- Ti3P-type Ta₃Si: BLYP electronic DOS in a window of about ±0.4 eV centered on the Fermi energy 0.611 states/eV per atom
- HfTi₇Si₇Ge [Pm], +4.5% (001) biaxial strain: DFT-PBE electronic DOS in a window of about ±0.4 eV centered on the Fermi energy 0.471 states/eV per atom
- MoReSn2S8 [P3m1]: rev-vdW-DF2 electronic DOS in a window of about ±0.4 eV centered on the Fermi energy 0.235 states/eV per atom
- L10 PtFe: DFT-PBE electronic DOS in a window of about ±0.4 eV centered on the Fermi energy 1.068 states/eV per atom, largest on-site spin moment 2.999 Bohr magnetons [experiment: ordered moment = 2.8 μB (for Fe, by neutron diffraction, on a bulk sample)]
- TaWSe4 [P-3m1], +0.5% biaxial strain in the (0001) plane: r²SCAN+rVV10 electronic DOS in a window of about ±0.4 eV centered on the Fermi energy 0.339 states/eV per atom
- hexavanadium tridecaoxide [C2/m], -1.5% (001) biaxial strain: DFT-PBE electronic DOS in a window of about ±0.4 eV centered on the Fermi energy 0.318 states/eV per atom, spin polarization P close to the Fermi level 61.28 %, largest on-site spin moment 0.722 Bohr magnetons, average in-plane stress (tensile positive) -5.574 GPa
- TaNb5AsP5 [Cm]: DFT-PBEsol electronic DOS in a window of about ±0.4 eV centered on the Fermi energy 0.256 states/eV per atom
- NbZr₂SiO₈ [I4̄]: DFT (LDA) (remark: doubtful) electronic DOS in a window of about ±0.4 eV centered on the Fermi energy 0.314 states/eV per atom
- SrHfCu8Ge2 [Cmmm], -1.6% biaxial strain in the (010) plane: DFT-PBEsol electronic DOS in a window of about ±0.4 eV centered on the Fermi energy 0.416 states/eV per atom, average in-plane stress (tensile positive) -3.957 GPa
- Hf₄CN₂ [Cmme], pressure: 10 GPa: DFT (r2SCAN) electronic DOS in a window of about ±0.4 eV centered on the Fermi energy 0.444 states/eV per atom
- Pb₃C₂Ge [P3m1], pressure: 2 GPa: DFT (LDA) electronic DOS in a window of about ±0.4 eV centered on the Fermi energy 0.243 states/eV per atom
- HfNbSn₂S₈ [Cm], +1% biaxial (100) strain at constant perpendicular cell length: PBE+D3(BJ) electronic DOS in a window of about ±0.4 eV centered on the Fermi energy 0.217 states/eV per atom, E_strain 1.720 meV per atom, average in-plane stress (tensile positive) 1.434 GPa
- Ta₂N₂PI [Pc]: optB88-vdW electronic DOS in a window of about ±0.4 eV centered on the Fermi energy 0.372 states/eV per atom
- ordered Hf₀.₅Zr₀.₅C [Fd3̄m]: DFT-PBE electronic DOS in a window of about ±0.4 eV centered on the Fermi energy 0.153 states/eV per atom
- Zr₅CuPb₃ [P6₃/mcm], +0.5% (101̄0) biaxial strain: DFT-PBE electronic DOS in a window of about ±0.4 eV centered on the Fermi energy 0.796 states/eV per atom, E_strain 0.694 meV per atom, average in-plane stress (tensile positive) 0.994 GPa
- Li₅CdAg₆Sn₄ [Fmm2], [001] axis strained by -3%, remaining dimensions unchanged: PW91 electronic DOS in a window of about ±0.4 eV centered on the Fermi energy 0.265 states/eV per atom